How well do first-principles methods describe 9R-CsCoF3?

### Volume
| source | value | notes |
|---|---|---|
| expt. | 16.69 Å³/atom | diffraction |
| r²SCAN+U | 16.66 Å³/atom | calculated |
| DFT-r2SCAN | 16.53 Å³/atom | calculated |